Calculated properties

perturbation theory (r2SCAN) predicts that Ge2Te3 (R-3) (temperature: 600, bands: hse06, carriers: electrons, doping: 19) has an electronic contribution to the dielectric constant as entered in AMSET of 11.0.
DFT (r2SCAN) predicts that Bi3TiO7 (C2221) (remark: the magnetic order is undecided) has a largest local moment of 0.08 Bohr magnetons, a μ0M of 0.03 T, an absolute spin polarisation at the Fermi level of 0.00 % and a FM stabilisation energy against the most favourable competing order of 0.0 meV per magnetic atom.
DFT (r2SCAN) gives HfTi3Ir4GeSb3 (No. 115) a r2SCAN electron-phonon resistivity at 300 K in the lowest-resistivity direction of 183.80 micro-ohm cm, a ρ_max/ρ_min over crystal directions in r2SCAN of 1.52, a phonon-limited resistivity at 77 K from the Ziman formula (r2SCAN) of 29.36 micro-ohm cm, a phonon-limited temperature coefficient of resistivity α (r2SCAN, 300 K) of 0.369 % per K, a Drude mean free time of electrons at 300 K from the r2SCAN functional of 7.0 fs and a plasma energy ħω_p (r2SCAN) of 1.84 eV.
DFT (r2SCAN) gives magnesium oxide (MgO) (temperature: 300, grain: 2) a lattice contribution to the thermal conductivity at 300 K, maximized over direction (Boltzmann equation, r2SCAN functional) of 58.12 W/m-K, an average LTC at 300 K excluding isotope scattering, from r2SCAN Boltzmann transport calculations of 66.31 W/m-K, a four-phonon contribution to the total scattering rate of heat-carrying phonons at 300 K (BTE, r2SCAN) of 10.3 %, a phonon mean free path at 50% cumulative lattice thermal conductivity at 300 K (BTE, r2SCAN) of 43.5 nm, an aa component of the lattice thermal conductivity tensor at 300 K (BTE with r2SCAN force constants) of 58.12 W/m-K and a BTE-calculated b-direction phonon thermal conductivity κph at 300 K in r2SCAN of 58.12 W/m-K. As measured, it has a thermal conductivity of 60 W/(m K) (295 K).